DFT results

ordered Sc0.75In0.25N (C2/m), C2/m ordered phase, 42% dissimilar pairs by HSE06 -> calculated band gap 2.09 eV
Sn5SiGe6 (P31m), +2% (0001) biaxial strain by HSEsol (remark: doubtful: the step to a band edge, which was taken from another method's bands, may not hold here) -> calculated band gap 0.00 eV
YScO3 (yttrium scandate) (P6_3/mmc) by r2SCAN -> calculated band gap 3.70 eV [expt.: YScO3 (phase not stated): band gap = 5.8 eV (film, co-sputtered on Ge)]
PbSnO3 (Pm-3m), at 5 GPa by LDA (VWN) -> calculated band gap 2.03 eV [expt.: PbSnO3 (Fd-3m) at ambient pressure: band gap = 2.8 eV (powder, UV-vis diffuse reflectance)]